Simulation summary

compound  symmetry  case  method  remark  result  experiment
orthorhombic V2NiRu7Si6  Fmm2  -1.5% biaxial strain in the (001) plane  DFT (PBEsol)  -  density of states within about 0.4 eV of the Fermi level 0.569 states/eV per atom; energy relative to the unstrained cell 8.172 meV/atom; mean in-plane stress, positive in tension -6.915 GPa  -
orthorhombic WMoC  Pca2_1  +1.6% uniaxial strain along [001], other dimensions held  vdW-DF2  -  density of states within about 0.4 eV of the Fermi level 0.554 states/eV per atom  -
tetragonal Ti2Co4CuRh  P4/mmm  at 7.5 GPa  DFT (PBEsol)  -  density of states within about 0.4 eV of the Fermi level 1.013 states/eV per atom; spin polarisation near the Fermi level -17.79 %; largest spin moment on one atom 0.582 μB  -
orthorhombic LaYIr2Zn  Pmmn  at 3 GPa  BEEF-vdW  -  density of states within about 0.4 eV of the Fermi level 0.581 states/eV per atom  -
hexagonal FeCo3Ni3  P6_3/m  -  mTASK  -  density of states within about 0.4 eV of the Fermi level 0.635 states/eV per atom; spin polarisation near the Fermi level -59.95 %; largest spin moment on one atom 3.034 μB  -
WPt3Se8  C2/m  -  DFT-LDA  -  density of states within about 0.4 eV of the Fermi level 0.392 states/eV per atom  -
monoclinic MnAuSe4  P2/m  spins 120° spiral  DFT (PBEsol)  -  density of states within about 0.4 eV of the Fermi level 0.485 states/eV per atom; largest spin moment on one atom 2.239 μB; energy relative to the parallel start 74.76 meV per Mn atom  -
orthorhombic UWB4  Cmmm  +1% biaxial strain in the (001) plane  DFT (r2SCAN)  -  density of states within about 0.4 eV of the Fermi level 0.475 states/eV per atom; spin polarisation near the Fermi level 29.37 %  -
MgZr2Pt9  P4/mmm  -1% biaxial strain in the (110) plane  DFT (PBEsol)  -  density of states within about 0.4 eV of the Fermi level 0.508 states/eV per atom; energy relative to the unstrained cell 4.024 meV/atom; mean in-plane stress, positive in tension -4.226 GPa  -
Ge8SiC7  P3m1  -  rev-vdW-DF2  -  density of states within about 0.4 eV of the Fermi level 0.249 states/eV per atom  -
monoclinic Zr2Ti3Ge4  P2_1/c  at 8 GPa  LAK  -  density of states within about 0.4 eV of the Fermi level 0.538 states/eV per atom  -
monoclinic Si8Ge3C3Sn2  Pm  at 3 GPa  WC  -  density of states within about 0.4 eV of the Fermi level 0.133 states/eV per atom  -
monoclinic TaNb3Co4P4  Pm  at 6 GPa  DFT (PBEsol)  -  density of states within about 0.4 eV of the Fermi level 0.685 states/eV per atom  -
Y2Co2O5  P42/m  -  PBEsol+SOC  -  density of states within about 0.4 eV of the Fermi level 0.510 states/eV per atom; largest spin moment on one atom 0.916 μB; largest orbital moment on one atom, in size 0.090 μB  -
tetragonal SrMg2SnGe  I4mm  -  vdW-DF2  doubtful: the average over energy may be far from the value at the Fermi level itself, and can even change the other way  density of states within about 0.4 eV of the Fermi level 0.336 states/eV per atom  -
monoclinic NbMo2Mn6Si3  C2/m  -  rMS-RPBEl  -  density of states within about 0.4 eV of the Fermi level 0.723 states/eV per atom  -
cubic BeZrIrAl  P-43m  -  LAK  -  density of states within about 0.4 eV of the Fermi level 0.418 states/eV per atom; energy relative to the F-43m order 122.4 meV/atom  -
trigonal Co6PtGe4  P3m1  -  HSE12  -  density of states within about 0.4 eV of the Fermi level 0.272 states/eV per atom; spin polarisation near the Fermi level -12.59 %; largest spin moment on one atom 2.128 μB  -
Ru6Cu2IrCo6  Cm  -  DFT (PBEsol)  not the ground state  density of states within about 0.4 eV of the Fermi level 1.341 states/eV per atom; spin polarisation near the Fermi level -12.22 %; largest spin moment on one atom 1.349 μB  -
orthorhombic Mn3Pt4Ni  Cmmm  +3.6% uniaxial strain along [100], other dimensions held  DFT (PBEsol)  -  density of states within about 0.4 eV of the Fermi level 0.894 states/eV per atom; largest spin moment on one atom 3.566 μB; uniaxial stress, positive in tension 9.786 GPa  -
FePt3  P4/mmm  -  rVV10  -  density of states within about 0.4 eV of the Fermi level 1.027 states/eV per atom; largest spin moment on one atom 3.296 μB; magnetocrystalline anisotropy (positive for an easy axis) 0.146 meV/atom; magnetocrystalline anisotropy per volume (positive for an easy axis) 1.533 MJ/m³; orbital moment of the most magnetic element 0.035 μB  FePt3 (Pm-3m): ordered moment = 3.3 μB (for Fe, neutron diffraction); FePt3 (chemically disordered, Fm-3m): magnetic anisotropy constant = 0.006 MJ/m³ (film, uniaxial Ku, disordered by ion irradiation)
orthorhombic Ni10SnSiSe4  Cmmm  -1.6% uniaxial strain along [001]  N12  -  density of states within about 0.4 eV of the Fermi level 0.589 states/eV per atom  -
rhombohedral Sc5Hf3N8  R-3m  -  hybrid DFT (HSE06)  -  density of states within about 0.4 eV of the Fermi level 0.171 states/eV per atom  -
orthorhombic ordered MnGa0.25Al0.75  Pmmm  no spin  MVS  -  density of states within about 0.4 eV of the Fermi level 1.798 states/eV per atom  -